MnBr2, nanosheet by GGA-PBEsol (remark: not the ground state) => IP 5.8 eV
ZrO2 (P42/nmc), at 2 GPa by MACE-MPA-0+D3(BJ) (machine-learned potential) => cell volume per atom 11 Å³ per atom; vs experiment: ZrO2 (P42/nmc) at ambient pressure: volume 11.16 Å³/atom (diffraction)
HoB2 (P6/mmm), under biaxial strain of +2% in the (0001) plane by MACE-MPA-0 (machine-learned potential) => cell volume per atom 12 Å³ per atom; vs experiment: unstrained HoB2 (P6/mmm): volume 11.85 Å³/atom (diffraction)
CdHgS2 (P-4m2), under biaxial strain of -0.75% in the (001) plane by GGA-PBEsol => cell volume per atom 25 Å³ per atom
AlBN2 (R3m), +0.5% biaxial strain in the (0001) plane by PBE0@PBE => computed Eg^dir 6.029 eV
Ti3W3Al2C4 (P-3m1) by DFT-LDA => DOS within ~0.4 eV of EF 0.355 states/eV per atom
Mg2GeSiN4 (Pc), +1.5% shear strain between [100] and [010] by DFT-LDA => directionally averaged hole effective mass (harmonic mean) 1.633 mₑ, strain energy 0.595 meV/atom, shearing stress 1.146 GPa
Al2SeS (P-6m2) by DFT-LDA => cell volume per atom 23 Å³ per atom
Al, under biaxial strain of -3.6% in the (110) plane by MEAM (force field) => strain energy 16.47 meV/atom, mean in-plane normal stress in the tension-positive convention -4.373 GPa
GaAl2As3 (I-4m2) by TASK => directionally averaged hole effective mass (harmonic mean) 0.252 mₑ
HfWGeSiO8 (P-1) by PET-MAD-S 1.6 (machine-learned potential) => cell volume per atom 10 Å³ per atom
Ir2AgCuAl12 (P3m1) by r²SCAN => heat of formation -0.3 eV per atom
HfTiIr2Si4 (Pm), 3 GPa by RPBE => DOS within ~0.2 eV of EF 0.533 states/eV per atom
BaMnSb2 (I4/mmm), -0.75% uniaxial strain along [110] by AM05 => largest on-site spin moment 4.065 μ_B; vs experiment: BaMnSb2 (I4/mmm): ordered moment 3.95 μB (for Mn, at 4 K, by neutron diffraction, on a single crystal)
Ba2ScVN4 (P4mm) by PET-OMAD-S (machine-learned potential) => cell volume per atom 16 Å³ per atom
SiGe2P4 (P2_1/m) by PET-OMAD-S (machine-learned potential) (remark: without LO-TO splitting) => maximum zone-center phonon frequency (no LO-TO splitting) 493 cm⁻¹
SrFePt (Imma), under uniaxial strain of +2.4% in the [100] direction by PET-OMat-S (machine-learned potential) => cell volume per atom 20 Å³ per atom
Na2Cr2B2O7 (P2_1/m) by PBE+U => cell volume per atom 11 Å³ per atom
rock salt BaSe (Fm-3m), 1.5 GPa by GGA-PBE (remark: without LO-TO splitting) => maximum zone-center phonon frequency (no LO-TO splitting) 110 cm⁻¹; vs experiment: BaSe (Fm-3m) at ambient pressure: highest zone-centre phonon 100 cm⁻¹ (infrared reflection TO mode)
SnSi4Ge5 (I-4m2) by PET-OMat-S (machine-learned potential) => C44 53.73 GPa, Poisson's ratio (Voigt–Reuss–Hill average) 0.224, empirical Vickers hardness estimate 6.624 GPa, longitudinal wave speed cL in a polycrystal 5.405 km/s, shear sound speed (polycrystalline) 3.223 km/s, elastic Debye temperature θD 371.5 K
Ti2Pt2SiGe (P-4m2) by GGA-PBEsol => elastic Debye temperature θD 348.4 K
InGa3O6 (Cm), +4.5% biaxial strain in (010), no Poisson relaxation by GGA-PBE => average nearest-neighbor distance ⟨dNN⟩ 1.950 angstrom, shortest Ga–neighbor distance in the first coordination shell 1.880 angstrom, maximum distance from Ga to its first-shell neighbors 2.295 angstrom
Ag2LiScI6 (Fm-3m), 6 GPa by MACE-MPA-0 (machine-learned potential) => cell volume per atom 31 Å³ per atom
HfNbO4 (R-3m) by GGA-PBE => heat of formation -2.8 eV per atom
Ti2TaNbN4 (R3m) by LAK (remark: doubtful: it includes the strain energy of another functional's geometry) => heat of formation -1.3 eV per atom
Pb2SSe (R-3m), under biaxial strain of +1.5% in the (0001) plane by GGA-PBE (remark: without LO-TO splitting) => maximum zone-center phonon frequency (no LO-TO splitting) 180 cm⁻¹
Sn2Si3Ge5 (C2) by GGA-PBEsol => heat of formation 0.0 eV per atom
InGa2P2As (Imm2), under uniaxial strain of -2.4% in the [100] direction by GGA-PBEsol => computed band-gap energy 0.6 eV
SnSiS2Se2, nanosheet, biaxial strain ε∥ = +1.2% by HSE06@PBE => computed band-gap energy 0.9 eV
InN, under biaxial strain of +3% in the (10-10) plane by PBE+D3 => cell volume per atom 16 Å³ per atom; vs experiment: unstrained InN (P63mc): volume 15.39 Å³/atom (diffraction)
Si8C7Ge (Pm), +2.4% uniaxial strain along [001], other dimensions held by r²SCAN => DOS within ~0.4 eV of EF 0.068 states/eV per atom, tension-positive uniaxial stress 9.929 GPa
Pb2TiSnO6 (Fm-3m) by GGA-PBEsol (remark: without LO-TO splitting) => maximum zone-center phonon frequency (no LO-TO splitting) 798 cm⁻¹